Simulation summary

We ran PBEsol on CuPt-ordered Ga$_{0.5}$Al$_{0.5}$As (+0.75% strain applied along the [0001] axis) and found that its electron effective mass m* is 0.06 m_e.
We ran MS2 on hexagonal AlBN$_2$ (space group #187) and found that its calculated bandgap is 2.74 eV.
When rhombohedral ordered Al$_{0.8}$In$_{0.2}$N (space group #166) is calculated with PBE, the direction-averaged hole mass m$_h$ (harmonic mean) is 0.847 m_e.
We ran LDA on a 2D form of TiSnS$_3$Se (in-plane strain: +3%, biaxial) and found that its calculated bandgap is 0.00 eV.
When FeNi2O4 (space group Fd-3m) is calculated with PBE+U, the atomic volume is 10.4 A^3/atom.
We ran PBEsol on orthorhombic CsAgO (space group #63) and found that its mean NN distance is 2.340 Å, its unit-cell edge length a is 5.713 Å, its unit-cell edge length c is 5.511 Å and its mean distance between the silver site and the 2 closest atoms is 2.035 Å.
When anatase titanium dioxide (9 GPa) is calculated with PBEsol, the calculated bandgap is 1.98 eV. In the lab, TiO2 (anatase, I41/amd) at ambient pressure shows a band gap of 3.14 eV (powder, single-beam photoacoustic spectroscopy).
When cubic TiTaRuNi (space group #216) (2 GPa) is calculated with PBE, the calculated bandgap is 0.00 eV.